DFT results

ScInAl2N4 in Pmm2, neutral Al vacancy (site 1 of 2), 32-atom cell, from the pure elements | PBEsol | energy of formation: 7.32 eV
trigonal V₅Ba₅O₁₄ in P-3m1, No. 164, substitutional Hf on the vanadium site (site 2 of 3), site fraction 1/5 | PBEsol+U | average DOS within approximately ±0.4 eV of the Fermi level: 0.269 states/eV per atom | spin polarisation near the Fermi level: 95.12 % | total magnetic moment per cell: 6.003 μ_B | largest on-site spin moment: 2.243 μ_B
hexagonal ZnAu₃ in P-6m2, No. 187, (11-20) facet, 5.8 Å slab | r²SCAN (remark: doubtful) | average DOS within approximately ±0.2 eV of the Fermi level: 0.402 states/eV per atom
monoclinic ZrBa₂Li₂S₅ in C2/m, No. 12, substitutional Pt on the Li site, site fraction 1/6 | LDA | total magnetic moment per cell: 0.999 μ_B | largest on-site spin moment: 0.348 μ_B
monoclinic AgLa₂Si₂ in C2/m, No. 12 | PBEsol | volume per atom: 23.4 Å³ per atom
monoclinic Ga₅In₃P₇Sb in Pm, No. 6, substitutional Ti on the In site (site 2 of 3), site fraction 1/6 | LAK | total magnetic moment per cell: 1 μ_B | largest on-site spin moment: 0.807 μ_B
NbPtGe in P21/m, (010) surface, 3.9 Å film | HSE06 | theoretical band gap: 0.00 eV; vs experiment: bulk NbPtGe (Pnma): band gap 0 eV (metallic, no gap)
tetragonal Cu₅Pt₄ in I4/mmm, No. 139 | MEAM (force field) | volume per atom: 13.4 Å³ per atom
Co2AsO4Cl in P21/m, Si substituting for As, 1 in 4 | HISS (remark: doubtful) | theoretical largest spacing between adjacent energy levels near the Fermi level: 1.862 eV
tetragonal AlAgAu₂ in P4/mmm, No. 123, (110) facet, 6.6 Å slab | HISS (remark: doubtful: it includes the strain energy of another functional's geometry) | surface energy σ: 0.96 J/m^2
SnPt4S3Se7 in P3m1, As substituting for S (site 2 of 3), 1 in 12 | rVV10 | average DOS within approximately ±0.4 eV of the Fermi level: 0.261 states/eV per atom
trigonal NiPdCo₆ in P3m1, No. 156, (11-20) facet, 6.3 Å slab | BEEF-vdW (remark: doubtful: it includes the strain energy of another functional's geometry) | surface energy σ: 2.14 J/m^2
triclinic SnGe₃Se₄S₄ in P1, No. 1 | r²SCAN+D3(BJ) | hole effective mass mh* harmonically averaged over directions: 0.566 m_0 | enthalpy of mixing ΔH_mix from the Pc end members GeSeS and SnSeS: 1.386 meV/atom
Ga2SSeTe in Cm | HSE06 | volume per atom: 26.9 Å³ per atom
BaSiF6 in Fm-3m, neutral Ba vacancy, 32-atom cell | r²SCAN+D3(BJ) | total magnetic moment per cell: 2 μ_B | largest on-site spin moment: 0.197 μ_B
U2PtC2 in I4/mmm, Zr substituting for U, 1 in 10 | PBEsol | a: 3.463 angstrom | c-axis length: 12.37 angstrom | average distance from the impurity site to the 5 nearest atoms: 2.362 angstrom | ΔV/V (per-atom volumes): -1.056 %
NiCoLaAs₂, film, in (100) orientation,, ca. 8 Å thick, outermost lanthanum exchanged for cerium | BLYP+U+SOC (remark: doubtful) | magnetization M: 0.10 μ_B/atom
CaSc4Zn5 in P4/mmm, (110) surface, 4.7 Å film | LDA (remark: doubtful: it includes the strain energy of another functional's geometry) | surface energy σ: 1.36 J/m^2
monoclinic Pb₂Tl₂Se₃ in C2/m, No. 12, (110) facet, 8.2 Å slab | r²SCAN+SOC | ionization potential (IP): 4.79 eV
tetragonal Ni₂NbSi₂ in I4/mmm, No. 139, (100) facet, 5.4 Å slab | r²SCAN | average DOS within approximately ±0.2 eV of the Fermi level: 0.695 states/eV per atom
orthorhombic Cu₁₀ZrSr in Pmmm, No. 47, substitutional Pd on the Cu site (site 2 of 5), site fraction 1/20 | HSE06 | energy of substitution: -1.11 eV
ScNi4Zn in F-43m, neutral Zn-on-Ni antisite, 24-atom cell | LDA | average DOS within approximately ±0.4 eV of the Fermi level: 0.709 states/eV per atom
C15 Cr₂Ti | LDA | average DOS within approximately ±0.4 eV of the Fermi level: 0.660 states/eV per atom
CoMo₄Ta₅, film, in (110) orientation,, ca. 9 Å thick, outermost cobalt exchanged for ruthenium | BEEF-vdW | average DOS within approximately ±0.2 eV of the Fermi level: 0.788 states/eV per atom | spin polarisation near the Fermi level: -3.68 % | largest on-site spin moment: 0.943 μ_B
Bi₂Se₂Te, substitutional I on the Se site (6-fold site) in a sheet, site fraction 1/14 | LDA (remark: doubtful) | WF: 4.35 eV
Te4O9 in R-3, Pt substituting for Te (6-fold site), 1 in 8 | PBEsol+SOC | total magnetic moment per cell: 0.034 μ_B | largest on-site spin moment: 0.009 μ_B
monoclinic HfGe₂SiO₈ in Pm, No. 6, substitutional Ag on the Si site, site fraction 1/4 | r²SCAN | total magnetic moment per cell: 1 μ_B | largest on-site spin moment: 0.290 μ_B
spinel Sn3N4 in Fd-3m | PBEsol | modulus of rigidity (Hill average): 98.34 GPa | Hill-averaged Young's modulus: 248.8 GPa | elastic tensor component C11: 263.4 GPa | elastic tensor component C12: 133.0 GPa | elastic tensor component C44: 129.5 GPa | Hill-averaged Poisson ratio: 0.265; vs experiment: shear modulus 64 GPa (γ, spinel, nanoindentation)
hexagonal Al₃ZnMg₃ in P6₃/m, No. 176, substitutional Ga on the Al site, site fraction 1/12 | HSE06 (remark: doubtful) | average DOS within approximately ±0.4 eV of the Fermi level: 0.327 states/eV per atom
AgInSe2 in Pna21, (100) surface, 14.6 Å film | r²SCAN+rVV10 | surface energy σ: 0.43 J/m^2
tetragonal InPd₄Ca₂Sb₃ in P-4m2, No. 115 | r²SCAN+SOC | average DOS within approximately ±0.4 eV of the Fermi level: 0.466 states/eV per atom
hexagonal ZnPtSr in P-62m, No. 189 | PBEsol | volume per atom: 21.2 Å³ per atom